Computed values

crystal; symmetry; case; theory; result; experiment
Cu4ScMg; F-43m; -; DFT (PBEsol); "Poisson's ratio (Hill average) 0.286; longitudinal speed of sound in a polycrystal 5.513 km/s; transverse speed of sound in a polycrystal 3.020 km/s; elastic Debye temperature 415.2 K"; -
TaPt; Cmcm; -; r2SCAN meta-GGA; "Poisson's ratio (Hill average) 0.382; longitudinal speed of sound in a polycrystal 4.244 km/s; transverse speed of sound in a polycrystal 1.858 km/s; elastic Debye temperature 244.9 K"; -
Nb2CSi; Pmm2; -; DFT (PBEsol); "Poisson's ratio (Hill average) 0.359; longitudinal speed of sound in a polycrystal 6.412 km/s; transverse speed of sound in a polycrystal 3.010 km/s; elastic Debye temperature 416.5 K"; -
Ra2NaO6Br; Fm-3m; -; DFT (PBEsol); "Poisson's ratio (Hill average) 0.270; longitudinal speed of sound in a polycrystal 4.407 km/s; transverse speed of sound in a polycrystal 2.473 km/s; elastic Debye temperature 337.4 K"; -
HfTa3CN3; Pm-3m; -; DFT (PBEsol); "Poisson's ratio (Hill average) 0.281; longitudinal speed of sound in a polycrystal 6.160 km/s; transverse speed of sound in a polycrystal 3.398 km/s; elastic Debye temperature 510.1 K"; -
NaBaHgBi; F-43m; -; DFT (PBEsol); "Poisson's ratio (Hill average) 0.310; longitudinal speed of sound in a polycrystal 2.439 km/s; transverse speed of sound in a polycrystal 1.280 km/s; elastic Debye temperature 134.3 K"; -
WV2; Fd-3m; -; DFT (PBEsol); "Poisson's ratio (Hill average) 0.323; longitudinal speed of sound in a polycrystal 5.797 km/s; transverse speed of sound in a polycrystal 2.962 km/s; elastic Debye temperature 411.7 K"; -
W2NbTa; Imm2; -; DFT (PBEsol); "Poisson's ratio (Hill average) 0.337; longitudinal speed of sound in a polycrystal 4.841 km/s; transverse speed of sound in a polycrystal 2.403 km/s; elastic Debye temperature 315.2 K"; -
HfTiNi4; F-43m; -; DFT (PBEsol); "Poisson's ratio (Hill average) 0.318; longitudinal speed of sound in a polycrystal 5.575 km/s; transverse speed of sound in a polycrystal 2.880 km/s; elastic Debye temperature 411.5 K"; -
SnSrF6; Fm-3m; -; DFT (PBEsol); Poisson's ratio (Hill average) 0.349; -
BaSr2CaZn; P4/mmm; -; DFT (PBEsol); "Poisson's ratio (Hill average) 0.292; longitudinal speed of sound in a polycrystal 2.987 km/s; transverse speed of sound in a polycrystal 1.619 km/s; elastic Debye temperature 151.1 K"; -
ZnCu2CdO4; P-42m; -; DFT (PBEsol); "Poisson's ratio (Hill average) 0.364; longitudinal speed of sound in a polycrystal 5.024 km/s; transverse speed of sound in a polycrystal 2.323 km/s; elastic Debye temperature 345.6 K"; -
AlAs; -; at 1.5 gigapascals; DFT (PBEsol); "Poisson's ratio (Hill average) 0.285; longitudinal speed of sound in a polycrystal 5.904 km/s; transverse speed of sound in a polycrystal 3.237 km/s; elastic Debye temperature 380.8 K"; AlAs (F-43m) at ambient pressure: Poisson's ratio 0.27, longitudinal speed of sound 5.7 km/s (approximate, derived from GaAs/AlAs superlattice line frequencies with elastic model, along growth axis, Raman folded acoustic phonons), Debye temperature 416 K (single crystal)
Cu6SnWS8; F-43m; -; PET-MAD-S 1.6 (machine-learned potential); "Poisson's ratio (Hill average) 0.324; longitudinal speed of sound in a polycrystal 4.327 km/s; transverse speed of sound in a polycrystal 2.210 km/s; elastic Debye temperature 273.0 K"; -
BaNaAs; F-43m; -; DFT (PBEsol); "Poisson's ratio (Hill average) 0.317; longitudinal speed of sound in a polycrystal 3.373 km/s; transverse speed of sound in a polycrystal 1.746 km/s; elastic Debye temperature 179.9 K"; -
ZnMnIn2F6; Fm-3m; -; DFT (PBEsol); "Poisson's ratio (Hill average) 0.363; longitudinal speed of sound in a polycrystal 4.544 km/s; transverse speed of sound in a polycrystal 2.105 km/s; elastic Debye temperature 290.3 K"; -
Nowotny–Juza ZnLiP; -; -; DFT-LDA; "Poisson's ratio (Hill average) 0.193; longitudinal speed of sound in a polycrystal 6.327 km/s; transverse speed of sound in a polycrystal 3.901 km/s; elastic Debye temperature 522.9 K"; -
V3Mo5; Im-3m; -; r2SCAN meta-GGA; "Poisson's ratio (Hill average) 0.339; longitudinal speed of sound in a polycrystal 6.413 km/s; transverse speed of sound in a polycrystal 3.162 km/s; elastic Debye temperature 431.4 K"; -
ZnRhSc2; P4/mmm; -; DFT (PBEsol); "Poisson's ratio (Hill average) 0.317; longitudinal speed of sound in a polycrystal 5.216 km/s; transverse speed of sound in a polycrystal 2.700 km/s; elastic Debye temperature 349.6 K"; -
TiRuIrPt; Pmmm; -; DFT (PBEsol); "Poisson's ratio (Hill average) 0.255; longitudinal speed of sound in a polycrystal 5.768 km/s; transverse speed of sound in a polycrystal 3.307 km/s; elastic Debye temperature 452.3 K"; -
NbAu2; Immm; -; DFT (PBEsol); "Poisson's ratio (Hill average) 0.356; longitudinal speed of sound in a polycrystal 4.249 km/s; transverse speed of sound in a polycrystal 2.010 km/s; elastic Debye temperature 262.7 K"; -
In5Mg3Ni4; P-43m; -; DFT (PBEsol); "Poisson's ratio (Hill average) 0.326; longitudinal speed of sound in a polycrystal 4.344 km/s; transverse speed of sound in a polycrystal 2.207 km/s; elastic Debye temperature 276.7 K"; -
Mo2NbHf; Pm; -; DFT (PBEsol); "Poisson's ratio (Hill average) 0.348; longitudinal speed of sound in a polycrystal 4.996 km/s; transverse speed of sound in a polycrystal 2.410 km/s; elastic Debye temperature 313.7 K"; -
Nb3Sb; Pm-3n; -; DFT (PBEsol); "Poisson's ratio (Hill average) 0.292; longitudinal speed of sound in a polycrystal 5.780 km/s; transverse speed of sound in a polycrystal 3.131 km/s; elastic Debye temperature 397.4 K"; Debye temperature 345 K (by calorimetry)